Computed values

At the r²SCAN+rVV10 level, CuSbTeSe (No. 62) (temperature: 300) shows a lattice contribution to the c-axis thermal conductivity at room temperature from Boltzmann transport theory at the r2SCAN level of 1.00 W m⁻¹ K⁻¹.

According to r2SCAN meta-GGA, LuAlTeO6 (No. 149) (temperature: 300) has a lattice contribution to the c-axis thermal conductivity at room temperature from Boltzmann transport theory at the r2SCAN level of 11.45 W m⁻¹ K⁻¹.

According to r2SCAN meta-GGA, Si5C6 (R-3c) (temperature: 300) has a lattice contribution to the c-axis thermal conductivity at room temperature from Boltzmann transport theory at the r2SCAN level of 139.58 W m⁻¹ K⁻¹.

At the r²SCAN+rVV10 level, SrAl2Te4 (I422) (temperature: 300) shows a lattice contribution to the c-axis thermal conductivity at room temperature from Boltzmann transport theory at the r2SCAN level of 2.95 W m⁻¹ K⁻¹.

At the r2SCAN meta-GGA level, alumotantite (aluminium tantalate) (temperature: 300) shows a lattice contribution to the c-axis thermal conductivity at room temperature from Boltzmann transport theory at the r2SCAN level of 12.63 W m⁻¹ K⁻¹. Experimentally, AlTaO4 (C2/m) has a thermal conductivity of 3.9 W/(m K) (polycrystal, 94.5% dense, 298 K, laser flash with DSC heat capacity).

At the r²SCAN+rVV10 level, As2Te2Se (No. 14) (temperature: 300) shows a lattice contribution to the c-axis thermal conductivity at room temperature from Boltzmann transport theory at the r2SCAN level of 1.09 W m⁻¹ K⁻¹.

According to r²SCAN+rVV10, Ag4Bi2O5 (No. 52) (temperature: 300) has a lattice contribution to the c-axis thermal conductivity at room temperature from Boltzmann transport theory at the r2SCAN level of 0.89 W m⁻¹ K⁻¹.

According to r2SCAN meta-GGA, RaNiO3 (P63/mmc) (temperature: 300) has a lattice contribution to the c-axis thermal conductivity at room temperature from Boltzmann transport theory at the r2SCAN level of 58.19 W m⁻¹ K⁻¹.

At the r2SCAN meta-GGA level, NaBO2 (sodium metaborate) (No. 167) (temperature: 300) shows a lattice contribution to the c-axis thermal conductivity at room temperature from Boltzmann transport theory at the r2SCAN level of 1.15 W m⁻¹ K⁻¹.

At the r2SCAN meta-GGA level, LaFe6Pd2TlSb24 (No. 148) (temperature: 300) shows a lattice contribution to the c-axis thermal conductivity at room temperature from Boltzmann transport theory at the r2SCAN level of 2.33 W m⁻¹ K⁻¹.

At the r²SCAN+rVV10 level, Ba8Au4AsP3 (No. 221) (temperature: 300) shows a lattice contribution to the c-axis thermal conductivity at room temperature from Boltzmann transport theory at the r2SCAN level of 1.14 W m⁻¹ K⁻¹.

At the r2SCAN meta-GGA level, IrBO3 (No. 167) (temperature: 300) shows a lattice contribution to the c-axis thermal conductivity at room temperature from Boltzmann transport theory at the r2SCAN level of 69.03 W m⁻¹ K⁻¹.